* GdPtP (P-6m2): PBEsol+SOC average DOS within approximately ±0.2 eV of the Fermi level 0.406 states/eV per atom, max. atomic spin moment m_s 6.752 Bohr magnetons, largest magnitude of the atomic orbital moment μ_L 0.052 Bohr magnetons
* Pt5Ni4Cu(110) surface (P4/mmm), film thickness 3.8 Å: HSE06 average DOS within approximately ±0.2 eV of the Fermi level 0.409 states/eV per atom, degree of spin polarisation around E_F -29.11 %, max. atomic spin moment m_s 1.423 Bohr magnetons
* ordered AlP0.5Sb0.5(110) surface (Pmc2_1), film thickness 10.6 Å: SCAN+rVV10 ionization potential (IP) 5.47 eV
* MgMnF4 (P2_1/c), Cl_F defect (next to 1 Mg and 2 Mn), 1/24 substitution: PBEsol+DMFT largest long-lived d-shell local moment in the paramagnetic state 4.926 Bohr magnetons, maximum equal-time d-shell moment 4.933 Bohr magnetons
* Sr5N2SeS (Cm): HSE06 energy of mixing ΔE_mix (reference states: Sr5N2S2 and Sr5N2Se2, both in space group C2/m) 1.932 meV atom⁻¹
* SrIn2I4(100) surface (C2/m), film thickness 12.2 Å: r2SCAN E_vac − E_CBM 3.11 eV
* Ti4GeC2P (P-6m2), neutral V_Ti defect (site 1 of 2), 32-atom cell, μ_i = μ_i(pure element): r2SCAN+SOC (remark: doubtful: it includes the strain energy of another functional's geometry) formation energy E_f 5.65 eV
* NbWTe4 (Cm), sheet, 1 layer: PET-MAD-S 1.6 (machine-learned potential) (remark: doubtful: it includes the strain energy of another functional's geometry) formation energy per atom -0.30 eV atom⁻¹
* Sr2CaAu4Ga3 (P-4m2), neutral Ca_i defect, 30-site supercell: HSE06 average DOS within approximately ±0.4 eV of the Fermi level 0.391 states/eV per atom
* cubic trivanadium silicide: PBEsol mean atomic volume 12.6 Å³ per atom; vs measured: volume 13.03 Å³/atom (diffraction)
* MnBiS2Br (C2/m): PBEsol (remark: not the ground state) max. atomic spin moment m_s 4.341 Bohr magnetons
* MgBi2F12 (P-1), two-dimensional crystal, 2L: rVV10 E_vac − E_CBM 8.40 eV
* MgSnP (P4/nmm), (100) surface, 13.1 Å film: SevenNet-0 (machine-learned potential) surface energy per unit area 0.41 J m-2
* RuIr3(110) surface (P4/mmm), film thickness 9.5 Å: r2SCAN (remark: doubtful) average DOS within approximately ±0.2 eV of the Fermi level 0.959 states/eV per atom
* ordered In0.75Ga0.25As (Amm2): GW (G₀W₀@HSE06) calculated E_gap 0.67 eV; vs measured: In0.75Ga0.25As (alloy, F-43m): band gap 0.57 eV (13 K, photoluminescence)
* 2H-niobium ditelluride: rev-vdW-DF2 average DOS within approximately ±0.2 eV of the Fermi level 0.973 states/eV per atom
* Cs2CaICl3 (Immm): PBEsol (remark: doubtful: the cell and its end members may not have kept one structure) energy of mixing ΔE_mix (reference states: Cs2CaI4 and Cs2CaCl4, both in space group I4/mmm) 56.53 meV atom⁻¹
* Sc2GaAl5N8 (Cm), neutral Ga_i defect, 32-site supercell: r2SCAN maximum change in position of a host atom 0.519 Å
* RhCo (P3m1): vdW-DF-cx (remark: doubtful: it includes the strain energy of another functional's geometry) formation energy per atom 0.08 eV atom⁻¹
* Ba2Se3(001) surface (P-1), film thickness 6.5 Å: HSE06 calculated E_g (direct) 2.813 eV
* CaAuBiSe3(001) surface (P2_1/m), film thickness 9.5 Å: HSEsol E_vac − E_CBM 4.50 eV
* Pd4Sn (Fdd2), neutral V_Pd defect (12-fold site), 30-site supercell: r2SCAN mean outward displacement of first-shell atoms from the defect site -0.045 Å, maximum change in position of a host atom 0.378 Å
* wurtzite-stannite Cu2HgSiS4, Hf_Hg defect, 1/4 substitution: r2SCAN calculated largest energy gap near the Fermi level 0.482 eV, calculated electronic gap between occupied and empty levels 0.482 eV
* Sr2FeNbO6 (strontium iron niobate) (P2_1/c), (010) surface plane, film thickness 11.1 Å: PBEsol (remark: not the ground state) ionization potential (IP) 4.69 eV